Simulation summary

InI [Cmcm], +1.6% uniaxial strain along [010] by r²SCAN => a 4.862 Å, lattice constant b 13.09 Å, unit-cell edge length c 4.812 Å, density 5.242 g/cm^3, mean NN distance 3.244 Å, smallest first-neighbour distance of iodine 3.244 Å; vs measured: InI (Cmcm): a = 4.75, b = 12.76, c = 4.91 Å (diffraction, on the paper's own axes); unstrained InI (orthorhombic, Cmcm): density 5.32 g/cm³ (298 K)
Sc4Cr6RuGe6 [I4mm] by GGA-PBE => net magnetic moment μ 0.00 μB/atom
α-tin by PBEsol+SOC (remark: doubtful) => electronic density of states near the Fermi level (within about 0.2 eV) 0.075 states/eV per atom
rock-salt SnSe [Fm-3m] by LDA => volume 26.5 Å³/atom; vs measured: volume 27.27 Å³/atom (diffraction)
lithium manganese arsenate [I-4], -0.8% uniaxial strain along [001] by GGA-PBE => volume 14.1 Å³/atom
ZnCdO2 [P4/mmm], +2.4% biaxial strain in the (100) plane by r²SCAN => lowest zone-centre optic mode frequency (negative when imaginary) -155.2 1/cm
BaSrRu2O6 [Amm2], -0.5% biaxial strain in the (010) plane by GGA-PBEsol => first-shell Ru bond distance (max.) 2.040 Å, strain perpendicular to the (010) plane 0.230 %
LaTaO4 [Cmc21] by GGA-PBE (remark: doubtful) => hole conductivity effective mass (directional harmonic mean) 1.401 m0
Ba2ZrTiO6 [Amm2], on the lattice of Pb2ZrTiO6 by mBJ => calculated band-gap energy 3.71 eV; vs measured: unstrained Ba2ZrTiO6 (alloy, Pm-3m): band gap 3.3 eV (diffuse reflectance)
GaAl5Sb3As3 [P3m1] by r²SCAN (remark: doubtful: the gap is so narrow that the bands may be inverted) => average electron effective mass 0.09 m0
Li2IrO3 [C2/m], +3% uniaxial strain along [001], other dimensions held by HSE06@PBE (remark: doubtful: the step to a band edge, which was taken from another method's bands, may not hold here) => calculated band-gap energy 1.68 eV
Co4Fe2AlGe [P4/nmm] by GGA-PBE (remark: doubtful: the average over energy may be far from the value at the Fermi level itself, and can even change the other way) => electronic density of states near the Fermi level (within about 0.4 eV) 0.511 states/eV per atom, spin polarization near the Fermi level -21.72 %